r2SCAN+rVV10 run on LiYTe2 in I-42d finished: energy of formation = -1.28 eV/atom
DFT (PBE) run on PtBe in P63/mmc finished: density = 13.96 g/cm³, energy above competing phases = 187 meV/atom, cohesive energy = 5.18 eV/atom, states at Fermi level = 0.15 per eV per atom
r2SCAN meta-GGA run on VCr2C2 in Cmcm finished: density = 6.18 g/cm³, energy above competing phases = 78 meV/atom, states at Fermi level = 0.60 per eV per atom
r2SCAN meta-GGA run on Si: silicon with 2 B and 1 Pt added, and 1 Si removed, in charge state −2, structure e901cb finished: energy from the start = -1.15 eV
r2SCAN+U ΔSCF estimate run on rhombohedral RbKSi2H6 in R-3m finished: estimated depth of Eu²⁺'s 5d level below the conduction band = 1.39 eV
VASP (PBE-D3) run on OFF polymorph of SiO2 under 1 bar at 355 K, 10% SF6 in N2 finished: selectivity = 26.1
DFT (PBEsol) run on orthorhombic Tb2Rh3Sn5 in Ibam finished: energy of formation = -0.67 eV/atom
r2SCAN meta-GGA run on monoclinic TlAsSe2 in P21 finished: volume = 30.0 Å³/atom; vs experimental value: TlAsSe2 (P21/c): volume = 27.29 Å³/atom (293 K, diffraction)
r2SCAN meta-GGA run on (100) C15 SrPd2 surface finished: surface energy = 1.06 J/m2
r2SCAN meta-GGA run on (112) orthorhombic TiW3 surface in Immm finished: surface energy = 3.08 J/m2
r2SCAN+rVV10 run on cubic CaYbNi4 in F-43m finished: energy of formation = -0.21 eV/atom
r2SCAN meta-GGA run on tetragonal YZrSb in I4/mmm finished: density = 6.57 g/cm³, energy above competing phases = 15 meV/atom, cohesive energy = 5.06 eV/atom, states at Fermi level = 0.92 per eV per atom
HSE06 hybrid DFT run on cubic TlZnF3 in Pm-3m finished: computed least direct gap = 5.22 eV
r2SCAN meta-GGA run on cubic PtGaAl in F-43m finished: volume = 17.2 Å³/atom
r2SCAN meta-GGA run on HfOS in P213 finished: shear modulus = 65 GPa, Young's modulus = 170 GPa
r2SCAN meta-GGA run on orthorhombic Rh3Ga2Ge5 in Fmm2 finished: volume = 16.3 Å³/atom
DFT (PBE) run on NbRh3 in P63/mmc finished: net moment = 0.00 μB/atom
Our DFT code (PBEsol) run on In2O3: In2O3 with 1 N, 2 O and 1 H added, structure b9160c finished: energy from the start = -0.61 eV
r2SCAN meta-GGA run on rhombohedral BiI3 in R-3 finished: electronic permittivity by r2SCAN = 6.24; vs experimental value: electronic permittivity = 7.1 (in the basal plane)
DFT (PBE) run on orthorhombic ThSi in Cmcm finished: energy of formation = -0.68 eV/atom; vs experimental value: ThSi (orthorhombic, Pnma): formation enthalpy = -128 kJ/mol (298 K)
DFT (PBE) run on (10-11) hexagonal BaAu surface in P63/mmc finished: work function = 2.86 eV
HSE with spin-orbit coupling, exact exchange interpolated by composition run on In4P3Sb with −1% applied strain finished: height of the lowest X or L valley = 0.862 eV
HSE (33% exact exchange) with charged-cell correction run on GaP:Zn (N_Zn = 10^19.85 cm⁻³, T_growth = 1000 °C, anion share = 0.72) finished: acceptor level = 0.0474 eV
HSE06 hybrid DFT run on tetragonal Cs3SrSnCl7 in I4mm finished: computed band gap = 2.19 eV